YScN2 (Pmmm); hybrid DFT (HSE06); computed electronic band gap: 0.99 eV
V5Ru6Zn (Cmmm); WC; computed electronic band gap: 0.00 eV
BeZn3Se4(100) (I-42m), film thickness 13.8 Å; DFT (PBEsol); computed electronic band gap: 0.99 eV
CoCuAl (P21/m), (100) surface, 11.5 Å film; hybrid DFT (HSE06); computed electronic band gap: 0.00 eV
CuAg3Si2S2Se4 (P1); DFT (PBEsol); computed electronic band gap: 0.58 eV
TaWCr2(110) (Fm-3m), film thickness 6.4 Å; HSE03+SOC; computed electronic band gap: 0.00 eV
MnZnF4 (P21/c), (010) surface, 9.6 Å film; LDA+U (remark: not the ground state); computed electronic band gap: 2.40 eV
CrAs2(110) (C2/m), film thickness 8.8 Å; DFT (PBEsol) (remark: doubtful); computed electronic band gap: 0.00 eV
Ni9Pb2Ge (P-3m1); hybrid DFT (HSE06); computed electronic band gap: 0.00 eV
Ca3RhIn3Ge2(10-10) (P-62m), film thickness 19.0 Å; hybrid DFT (HSE06); computed electronic band gap: 0.00 eV
NbPdSi(110) (Pnma), film thickness 4.9 Å; HISS; computed electronic band gap: 0.00 eV
ScIn2N3(010) (Immm), film thickness 11.6 Å; HSEsol; computed electronic band gap: 1.59 eV
GeSeTe (P3m1), nanosheet, 4 layers thick; rev-vdW-DF2; computed electronic band gap: 0.00 eV
Na4TlI5(010) (Immm), film thickness 6.6 Å; HISS+SOC; computed electronic band gap: 4.17 eV
CaAg (Pm-3m); hybrid DFT (HSE06); computed electronic band gap: 0.00 eV
In2PBi(110) (I-42d), film thickness 4.5 Å; GW (G0W0 from r2SCAN); computed electronic band gap: 2.53 eV
Sc5AgSe8 (F-43m); hybrid DFT (HSE06); computed electronic band gap: 2.16 eV
MoNi2(001) (Cmcm), film thickness 10.4 Å; MS1; computed electronic band gap: 0.00 eV
K3ScF6 (C2/m); evGW0@PBEsol; computed electronic band gap: 10.72 eV
NbNiAs, (100) surface slab, thickness t ≈ 9 Å; DFT (LDA); computed electronic band gap: 0.00 eV
YNiAl3 (Pnma); DFT (LDA); computed electronic band gap: 0.00 eV
CsTlF2 (C2/m); DFT (LDA); computed electronic band gap: 3.51 eV
Mg3La2YAg3 (Amm2); hybrid DFT (HSE06); computed electronic band gap: 0.00 eV
AgAl3 (P4/nmm); HLE17; computed electronic band gap: 0.00 eV
NbPd(110) (P4/mmm), film thickness 7.9 Å; BLYP; computed electronic band gap: 0.00 eV
MnPd3Al4(110) (P4/mmm), film thickness 8.4 Å; hybrid DFT (HSE06); computed electronic band gap: 0.00 eV
cotunnite (PbCl2) (Pnma); hybrid DFT (HSE06); computed electronic band gap: 3.96 eV [measured: band gap 4.86 eV (probably a direct gap, at an unstated temperature, from optical spectra, on microcrystals embedded in NaCl)]
La6In2Al(10-10) (P-62m), film thickness 21.9 Å; HSE12s; computed electronic band gap: 0.00 eV
CsVS3 (P-1), (100) surface, 10.3 Å film; hybrid DFT (HSE06); computed electronic band gap: 0.23 eV
BaAs (P-1); vdW-DF-cx; computed electronic band gap: 0.00 eV
K2PdH3Br (Amm2); DFT (LDA); computed electronic band gap: 2.12 eV
Hf2Ir(100) (I4/mmm), film thickness 8.1 Å; DFT (r2SCAN); computed electronic band gap: 0.00 eV